Simulation summary

Crystal  Symmetry  Theory  Remark  Result  experiment
NbPdSi  #189  PET-OMat-S (machine-learned potential)  -  elastic constant C44 116.1 GPa; Poisson's ratio (Hill average) 0.324; longitudinal speed of sound in a polycrystal 5.908 km/s; transverse speed of sound in a polycrystal 3.017 km/s; elastic Debye temperature 404.3 K  -
Ti4NiAg  #123  MACE-MPA-0 (machine-learned potential)  -  elastic constant C44 78.40 GPa; Poisson's ratio (Hill average) 0.328; longitudinal speed of sound in a polycrystal 5.744 km/s; transverse speed of sound in a polycrystal 2.904 km/s; elastic Debye temperature 384.6 K  -
BaRhIrSn2  #129  SevenNet-0 (machine-learned potential)  -  elastic constant C44 9.05 GPa; Poisson's ratio (Hill average) 0.427; longitudinal speed of sound in a polycrystal 3.400 km/s; transverse speed of sound in a polycrystal 1.213 km/s; elastic Debye temperature 141.8 K  -
Ca2AgIn  #225  GGA-PBEsol  -  elastic constant C44 33.78 GPa; Poisson's ratio (Hill average) 0.298; longitudinal speed of sound in a polycrystal 3.693 km/s; transverse speed of sound in a polycrystal 1.980 km/s; elastic Debye temperature 222.8 K  -
PtAu8Ag6  #148  PET-OMAD-S (machine-learned potential)  -  elastic constant C44 19.83 GPa; Poisson's ratio (Hill average) 0.455; longitudinal speed of sound in a polycrystal 3.201 km/s; transverse speed of sound in a polycrystal 0.917 km/s; elastic Debye temperature 121.1 K  -
Pt3Pd3Ge2Si  #174  SevenNet-l3i5 (machine-learned potential)  -  elastic constant C44 22.50 GPa; Poisson's ratio (Hill average) 0.436  -
Ti2Pd2Ag  P4/mbm  EAM (force field)  -  elastic constant C44 49.04 GPa; Poisson's ratio (Hill average) 0.398; longitudinal speed of sound in a polycrystal 4.415 km/s; transverse speed of sound in a polycrystal 1.818 km/s; elastic Debye temperature 235.0 K  -
Sc2AsPO6  #160  SOGGA11  -  elastic constant C44 5.73 GPa; highest zone-centre vibration of the computed cell 825.6 cm⁻¹; energy of mixing from ScAsO3 and ScPO3 in the R3m structure 4.293 meV/atom; Poisson's ratio (Hill average) 0.387; longitudinal speed of sound in a polycrystal 5.429 km/s; transverse speed of sound in a polycrystal 2.332 km/s  -
LaYO2Te  #107  HSE  -  elastic constant C44 13.79 GPa; Poisson's ratio (Hill average) 0.315; longitudinal speed of sound in a polycrystal 4.424 km/s; transverse speed of sound in a polycrystal 2.298 km/s; elastic Debye temperature 279.0 K  -
AuAg2In  #139  PET-OMat-S (machine-learned potential)  -  elastic constant C44 25.58 GPa; Poisson's ratio (Hill average) 0.392  -
MgIrGe  #189  SevenNet-0 (machine-learned potential)  -  elastic constant C44 17.63 GPa; Poisson's ratio (Hill average) 0.407; longitudinal speed of sound in a polycrystal 4.150 km/s; transverse speed of sound in a polycrystal 1.641 km/s; elastic Debye temperature 218.6 K  -
Cd2SPo  #122  WC  -  elastic constant C44 18.77 GPa; Poisson's ratio (Hill average) 0.380; longitudinal speed of sound in a polycrystal 3.201 km/s; transverse speed of sound in a polycrystal 1.409 km/s; elastic Debye temperature 151.4 K  -
Co2PtTe6  #162  PET-OMat-S (machine-learned potential)  -  elastic constant C44 14.78 GPa; Poisson's ratio (Hill average) 0.307; longitudinal speed of sound in a polycrystal 2.926 km/s; transverse speed of sound in a polycrystal 1.543 km/s; elastic Debye temperature 177.7 K  -
GaSiO3  #162  MACE-MPA-0 (machine-learned potential)  -  elastic constant C44 46.10 GPa; highest zone-centre vibration of the computed cell 802.1 cm⁻¹; Poisson's ratio (Hill average) 0.273; longitudinal speed of sound in a polycrystal 7.128 km/s; transverse speed of sound in a polycrystal 3.981 km/s; elastic Debye temperature 576.2 K  -
Ga2AlTe4  #121  PET-OMAD-S (machine-learned potential)  -  elastic constant C44 15.76 GPa; highest zone-centre vibration of the computed cell 300.6 cm⁻¹; Poisson's ratio (Hill average) 0.312; longitudinal speed of sound in a polycrystal 2.659 km/s; transverse speed of sound in a polycrystal 1.390 km/s; elastic Debye temperature 147.2 K  -
SrY4Rh5  P4/mmm  GGA-PBEsol  -  elastic constant C44 34.19 GPa; Poisson's ratio (Hill average) 0.355; longitudinal speed of sound in a polycrystal 4.268 km/s; transverse speed of sound in a polycrystal 2.024 km/s; elastic Debye temperature 249.9 K  -
Co3PdNi4  R3m  SevenNet-l3i5 (machine-learned potential)  -  elastic constant C44 74.07 GPa; Poisson's ratio (Hill average) 0.337  -
Ag4SnSe5  #87  MACE-MPA-0 (machine-learned potential)  -  elastic constant C44 14.83 GPa; Poisson's ratio (Hill average) 0.342; longitudinal speed of sound in a polycrystal 3.304 km/s; transverse speed of sound in a polycrystal 1.617 km/s; elastic Debye temperature 192.8 K  -
wurtzite InAs  #186  PET-OMat-S (machine-learned potential)  -  elastic constant C44 21.41 GPa; Poisson's ratio (Hill average) 0.277; longitudinal speed of sound in a polycrystal 3.899 km/s; transverse speed of sound in a polycrystal 2.167 km/s; elastic Debye temperature 232.0 K  InAs (F-43m): Poisson's ratio 0.282 (isotropic average of measured elastic constants), longitudinal speed of sound 4.35 km/s, transverse speed of sound 2.35 km/s; InAs (sphalerite, F-43m): Debye temperature 249 K
Zr2TiGa2  #127  PET-OMat-S (machine-learned potential)  -  elastic constant C44 93.59 GPa; Poisson's ratio (Hill average) 0.260; longitudinal speed of sound in a polycrystal 5.499 km/s; transverse speed of sound in a polycrystal 3.130 km/s; elastic Debye temperature 387.4 K  -
2H-BaNiO3  -  HISS+SOC  -  elastic constant C44 3.93 GPa; Poisson's ratio (Hill average) 0.374  -
Na2CdGeO4  I-4  MACE-MPA-0 (machine-learned potential)  -  elastic constant C44 38.57 GPa; Poisson's ratio (Hill average) 0.344; longitudinal speed of sound in a polycrystal 4.778 km/s; transverse speed of sound in a polycrystal 2.327 km/s; elastic Debye temperature 314.4 K  -
La2FeGaC  #123  HSE  doubtful  elastic constant C44 38.68 GPa; Poisson's ratio (Hill average) 0.266; longitudinal speed of sound in a polycrystal 4.578 km/s; transverse speed of sound in a polycrystal 2.587 km/s; elastic Debye temperature 303.4 K  -
CsK2OCl  P4/mbm  HSE  -  elastic constant C44 8.65 GPa; Poisson's ratio (Hill average) 0.262; longitudinal speed of sound in a polycrystal 3.463 km/s; transverse speed of sound in a polycrystal 1.967 km/s; elastic Debye temperature 208.5 K  -